Formula & Symmetry & System & Theory & Result & experimental value \\
\hline
Sc₂GeTe₄ & C2/m, #12 & - & r²SCAN+rVV10 & enthalpy of formation -1.00 eV atom⁻¹ & - \\
Ba2ZnSb2 & Ibam & (010) surface & r²SCAN+rVV10 & surface energy γ 0.42 J m-2 & - \\
LiMgAlF₆ & P321, #150 & - & HSE06 & calculated smallest direct gap 10.52 eV & - \\
NdScGe & I4/mmm, #139 & - & r2SCAN & mean imaginary relative permittivity ε″ due to interband transitions in the 800–2500 nm range 16.1; ⟨σ_abs⟩/V over the 700–1350 nm band for a small sphere in H₂O 4.4 μm² per μm³; ⟨σ_abs⟩/V over the 400–700 nm band for a small sphere in H₂O 16.0 μm² per μm³ & - \\
CaAgPO₄ & Cmcm, #63 & - & r2SCAN & calculated density 4.49 g/cm³; signed distance to the hull of all other phases (positive above) 21 meV/atom; crystal binding energy relative to isolated atoms 5.20 eV atom⁻¹ & - \\
Sc₃Ir₂Cu & Cmmm, #65 & - & r2SCAN & enthalpy of formation -0.85 eV atom⁻¹ & - \\
Mn₁₂Fe₁₇ & I4̄3m, #217 & - & r²SCAN+DMFT at 600 K with a fixed double counting, paramagnetic, with an assumed rate for phonons & electrical resistivity at 600 K from dynamical mean-field theory 103 μΩ cm; paramagnetic-state thermoelectric power at 600 K from dynamical mean-field theory -10 μV/K & - \\
BiTeCl & P6₃mc, #186 & - & HSE06 & calculated Eg 1.81 eV & band gap 0.77 eV (an absorption edge that doping may raise slightly, at 5 K, by infrared transmission, on thin flakes) \\
ordered RaZr₀.₇₅Ti₀.₂₅O₃ & P4/mmm, #123 & - & HSE06 & calculated Eg 3.33 eV & - \\
K₃TiS₃ & C2/m, #12 & - & r²SCAN+rVV10 & calculated density 2.20 g/cm³; signed distance to the hull of all other phases (positive above) 6 meV/atom; crystal binding energy relative to isolated atoms 3.93 eV atom⁻¹ & - \\
MgFeGaO₄ & P4₁22, #91 & temperature: 300 & r²SCAN+U & relative weight of four-phonon processes in the scattering of heat-conducting phonons at 300 K (r2SCAN+U Boltzmann transport) 2.6 %; phonon mean free path at 50% cumulative lattice thermal conductivity at 300 K (BTE, r2SCAN+U) 225.4 nm & - \\
AgCuCdGeSe₄(103) surface & I4̄, #82 & - & r2SCAN & surface energy γ 0.38 J m-2 & - \\
Ni₂GaS₃ & Cc, #9 & - & r2SCAN & atomic volume 17.7 Å³/atom & - \\
Ba₂Ag₃Hg₂ & Cmcm, #63 & - & G0W0 from r²SCAN & τe at 2 eV (G₀W₀) 4.0 fs; inelastic mean free path of electrons at 2 eV from one-shot GW 1.7 nm; inelastic mean free path of electrons at 5 eV from one-shot GW 0.5 nm; hot-hole lifetime at 2 eV (G0W0) 4.2 fs; G0W0 hole inelastic mean free path at 2 eV 1.9 nm & - \\
Ti₂Si & I4/mcm, #140 & - & r2SCAN & enthalpy of formation -0.71 eV atom⁻¹ & - \\
MgMn₂Sb₂(011̄1) surface & P3̄m1, #164 & - & r2SCAN & surface energy γ 0.68 J m-2 & - \\
Ba₃(BO₃)P(112̄4) surface & P6₃/mmc, #194 & - & r2SCAN & surface energy γ 0.66 J m-2 & - \\
Sr₂TeF₂(102) surface & I4/mmm, #139 & - & r2SCAN & surface energy γ 0.56 J m-2 & - \\
Pb₂V₃O₉ & Cc, #9 & - & r²SCAN+U & calculated Eg 1.52 eV & - \\
PbAl₂O₄ & Ama2, #40 & - & r2SCAN & r2SCAN Boltzmann-transport lattice thermal conductivity κl along the best-conducting direction at 300 K 2.92 W/mK & - \\
ordered Mg₀.₅Zn₀.₅S & Pna2₁, #33 & - & r²SCAN, of the electrons alone, at long wavelengths & double refraction 0.023; index of refraction (n) 2.119 & - \\
tetradymite (Bi2Te2S) & R-3m & - & an optimally tuned hybrid (PBE-based) & tuned fraction of short-range exact exchange 21.9 %; Wannier function spread (tuning orbital) 4.75 Å² & - \\
orthorhombic La₂Ti₂O₇ & Cmc2₁, #36 & - & HSE06 & calculated smallest direct gap 4.61 eV; calculated E_gap with SO coupling 4.44 eV & La2Ti2O7 (P21): optical gap 4.0 eV \\
Zr3Pd4Si4 & Immm & - & r2SCAN & magnetic moment 0.00 Bohr magnetons per atom & - \\
Ti₃GeO₈ & Amm2, #38 & - & DD-r²SCANH with spin-orbit coupling & excess of the smallest direct bandgap over the fundamental bandgap at the DD-r2SCANH level 0.00 eV & - \\
ZnSnF₄ & Cmc2₁, #36 & - & r²SCANh & enthalpy of formation -2.51 eV atom⁻¹ & - \\
Mg₃CuGa₃(010) surface & C2/m, #12 & - & r2SCAN & surface energy γ 0.95 J m-2 & - \\
Ba₃InAs₃ & Pnma, #62 & - & Boltzmann equation in r²SCAN+rVV10 & relative coherence contribution to the lattice thermal conductivity at 300 K (BTE, r2SCAN) 10.00 %; lattice thermal conductivity anisotropy ratio κ_max/κ_min at 300 K (BTE, r2SCAN) 2.16; worst-direction phonon thermal conductivity kph at 300 K (Boltzmann transport, r2SCAN) 0.95 W/mK; r2SCAN BTE mode-averaged phonon linewidth normalized by frequency at 300 K 1.80 %; average lattice thermal conductivity at 300 K (r2SCAN+rVV10) 1.3 W/mK & - \\
LaNiZn₁₁ & C2/m, #12 & - & r2SCAN & r2SCAN electron-phonon resistivity at 300 K in the lowest-resistivity direction 18.62 μΩ cm & - \\
Y₄HgTe₃ & Cmmm, #65 & - & r²SCAN+rVV10 & bulk modulus K 62 GPa & - \\
AgZn₂GaS₄(101) surface & I4̄2m, #121 & - & r2SCAN & surface energy γ 0.56 J m-2 & - \\
zinc-blende AlSb & - & - & AMSET without the carriers' screening of phonons (r²SCAN's bands fitted to HSE06's, with spin-orbit coupling) & thermoelectric power from AMSET for 10¹⁹ electrons/cm³ at 900 K -481 μV/K; polar optical phonon scattering rate of electrons in the pure crystal at 900 K 37.1 per ps & - \\